DFT results

| crystal | space group | case | functional | remark | result | observed |
|---|---|---|---|---|---|---|
| rhombohedral ZrTe$_2$ | R-3m | -1% isotropic strain within the (0001) plane | DFT (LDA) | - | N(E) within ~0.2 eV of E$_F$ 0.320 states/eV per atom; ⟨v$_F$⟩ 4.868 10⁵ m/s; strain energy 1.367 meV/atom; ⟨σ$_∥$⟩ (tension positive) -0.864 GPa | - |
| monoclinic CaCu$_2$Sn$_2$ | C2/m | uniaxial ε_[001] = -1.5%, ε$_⊥$ = 0 | DFT-HSE06 | without LO-TO splitting | highest-frequency Γ mode without LO–TO splitting 223 cm^-1 | - |
| tetragonal MnFe$_2$ZnN | P4/mmm | +2% isotropic strain within the (110) plane | DFT-HSE06 | - | volume per atom 12.1 Å³/atom | - |
| TiO$_2$-B | - | [001]–[010] shear strain: +2.25% | DFT-r2SCAN | - | average nearest-neighbor distance 1.850 Å; smallest first-neighbour distance of titanium 1.764 Å; distance from titanium to the furthest atom in its first coordination sphere 2.132 Å | - |
| 2H beta-GaSe | - | -1% isotropic strain within the (10-10) plane | r²SCAN+D3(BJ) | without LO-TO splitting | highest-frequency Γ mode without LO–TO splitting 313 cm^-1 | unstrained GaSe (hexagonal layered (beta), P63/mmc): highest zone-centre phonon 306.4 cm⁻¹ (single crystal, Raman scattering) |
| tetragonal RuIn$_3$ | P4$_2$/mnm | uniaxial ε_[110] = +2.4%, ε$_⊥$ = 0 | HISS | - | theoretical band gap 0.56 eV | - |
| Al2InBNP3 | Cm | - | DFT-r2SCAN | - | volume per atom 16.8 Å³/atom | - |
| tetragonal WAl$_2$Cu | P4/mmm | - | LAK | - | volume per atom 14.4 Å³/atom | - |
| tetragonal Ba$_2$TiS$_2$Te$_2$ | I4/mmm | - | PET-OMat-S (machine-learned potential) | - | compression modulus 41 GPa | - |
| LaAl2Sb | P4/mmm | - | DFT-r2SCAN | - | theoretical band gap 0.00 eV | - |
| trigonal Ta$_4$CuAl$_3$ | P3m1 | - | r²SCAN+SOC | - | N(E) within ~0.2 eV of E$_F$ 0.702 states/eV per atom | - |
| tetragonal In$_2$Al$_2$SbAs$_3$ | P-4m2 | - | DFT-HSE06 | - | theoretical minimum direct band gap 1.026 eV | - |